Simulation summary

1. RbLiIrCl6 [P312]: MACE-MPA-0 (machine-learned potential) (remark: without LO-TO splitting) maximum zone-center phonon frequency (no LO-TO splitting) 321 1/cm
2. intermetallic Co2NiPd2Al5 [P-1, #2]: MACE-MPA-0 (machine-learned potential) (remark: without LO-TO splitting) maximum zone-center phonon frequency (no LO-TO splitting) 349 1/cm
3. C7H3F2As [P21/m]: PET-MAD-S 1.6+D3(BJ) (machine-learned potential) (remark: doubtful: it relaxed to a cell whose proportions differ from the given one's by over 8%; without LO-TO splitting) maximum zone-center phonon frequency (no LO-TO splitting) 3230 1/cm
4. intermetallic CrMn2Pd [Fm-3m, #225]: GGA-PBEsol (remark: doubtful; without LO-TO splitting) maximum zone-center phonon frequency (no LO-TO splitting) 232 1/cm
5. yttrium osmium germanide YOs2Ge2 [I4/mmm, #139]: LDA (remark: without LO-TO splitting) maximum zone-center phonon frequency (no LO-TO splitting) 281 1/cm
6. cobalt ruthenium antimonide CoRu2Sb [Fm-3m, #225]: GGA-PBEsol (remark: without LO-TO splitting) maximum zone-center phonon frequency (no LO-TO splitting) 217 1/cm
7. intermetallic TiCu3 [Pm-3m, #221]: HSE03 (remark: doubtful; without LO-TO splitting) maximum zone-center phonon frequency (no LO-TO splitting) 233 1/cm
8. antifluorite dimagnesium germanide [Fm-3m, #225]: GGA-PBEsol (remark: without LO-TO splitting) maximum zone-center phonon frequency (no LO-TO splitting) 254 1/cm
9. BeHgSiSe4 [I-4, #82]: GGA-PBEsol (remark: without LO-TO splitting) maximum zone-center phonon frequency (no LO-TO splitting) 489 1/cm
10. C18H12P4 [P-1, #2]: PET-OMat-S+D3(BJ) (machine-learned potential) (remark: without LO-TO splitting) maximum zone-center phonon frequency (no LO-TO splitting) 3138 1/cm
11. aluminum tantalum niobium oxide Al2TaNbO8 [P2, #3]: MACE-MPA-0+D3(BJ) (machine-learned potential) (remark: without LO-TO splitting) maximum zone-center phonon frequency (no LO-TO splitting) 812 1/cm
12. Fe7Ni9 [I4/mmm]: EAM (force field) (remark: not the ground state; doubtful: it relaxed to a cell whose proportions differ from the given one's by over 8%; without LO-TO splitting) maximum zone-center phonon frequency (no LO-TO splitting) 305 1/cm
13. zirconium tin selenide Zr2SnSe6 [P-31m, #162]: BEEF-vdW (remark: without LO-TO splitting) maximum zone-center phonon frequency (no LO-TO splitting) 232 1/cm
14. barium strontium lithium antimonide BaSrLi2Sb2 [P-3m1, #164]: PET-MAD-S 1.6 (machine-learned potential) (remark: without LO-TO splitting) maximum zone-center phonon frequency (no LO-TO splitting) 340 1/cm
15. YInCO [P6_3mc, #186]: GGA-PBEsol (remark: without LO-TO splitting) maximum zone-center phonon frequency (no LO-TO splitting) 561 1/cm
16. intermetallic FeRh4ZnIn2 [P4/mmm, #123]: r²SCAN (remark: without LO-TO splitting) maximum zone-center phonon frequency (no LO-TO splitting) 237 1/cm
17. Mn2RuC6P6 [P-31m]: MACE-MPA-0 (machine-learned potential) (remark: without LO-TO splitting) maximum zone-center phonon frequency (no LO-TO splitting) 899 1/cm
18. gallium aluminum arsenide GaAl3As4 [R3m, #160]: GGA-PBEsol (remark: without LO-TO splitting) maximum zone-center phonon frequency (no LO-TO splitting) 376 1/cm
19. hafnium niobium gallium carbide HfNbGaC [Pm, #6]: PET-MAD-S 1.6 (machine-learned potential) (remark: without LO-TO splitting) maximum zone-center phonon frequency (no LO-TO splitting) 618 1/cm
20. calcium platinum arsenide CaPt2As [I-42d, #122]: PET-OMat-S (machine-learned potential) (remark: without LO-TO splitting) maximum zone-center phonon frequency (no LO-TO splitting) 321 1/cm
21. C8H12O4 [P-1, #2], at 2 GPa: rVV10 (remark: without LO-TO splitting) maximum zone-center phonon frequency (no LO-TO splitting) 3459 1/cm
22. BAl3SbAs3 [P3m1, #156]: PET-OMat-S (machine-learned potential) (remark: without LO-TO splitting) maximum zone-center phonon frequency (no LO-TO splitting) 582 1/cm
23. intermetallic Ni3Ag2Cu2 [C2/m, #12]: GGA-PBEsol (remark: without LO-TO splitting) maximum zone-center phonon frequency (no LO-TO splitting) 249 1/cm
24. intermetallic CoAg2Cu [P4/mmm, #123]: BEEF-vdW (remark: without LO-TO splitting) maximum zone-center phonon frequency (no LO-TO splitting) 196 1/cm
25. Ni2FeTaO6 [R3]: PET-OMat-S (machine-learned potential) (remark: without LO-TO splitting) maximum zone-center phonon frequency (no LO-TO splitting) 761 1/cm
26. sodium barium zinc antimonide NaBaZnSb [F-43m, #216]: GGA-PBEsol (remark: without LO-TO splitting) maximum zone-center phonon frequency (no LO-TO splitting) 130 1/cm
27. ZrGeO4 (zirconium orthogermanate) [Cmmm, #65]: r²SCAN (remark: without LO-TO splitting) maximum zone-center phonon frequency (no LO-TO splitting) 806 1/cm; vs experimental value: ZrGeO4 (I41/a): highest zone-centre phonon = 802 cm⁻¹ (powder, Raman spectroscopy)
28. SrBiFeSnO6 [R3, #146]: PET-OMat-S (machine-learned potential) (remark: not the ground state; without LO-TO splitting) maximum zone-center phonon frequency (no LO-TO splitting) 661 1/cm
29. zinc mercury oxide Zn4HgO5 [I4/m, #87]: SevenNet-0 (machine-learned potential) (remark: without LO-TO splitting) maximum zone-center phonon frequency (no LO-TO splitting) 589 1/cm
30. Be3PbS4 [P-43m]: HSE06 (remark: without LO-TO splitting) maximum zone-center phonon frequency (no LO-TO splitting) 496 1/cm
31. Fe7Co2Al3 [Cm]: EAM (force field) (remark: without LO-TO splitting) maximum zone-center phonon frequency (no LO-TO splitting) 350 1/cm
32. intermetallic Co3PtCu3 [R3m, #160]: SevenNet-l3i5 (machine-learned potential) (remark: without LO-TO splitting) maximum zone-center phonon frequency (no LO-TO splitting) 327 1/cm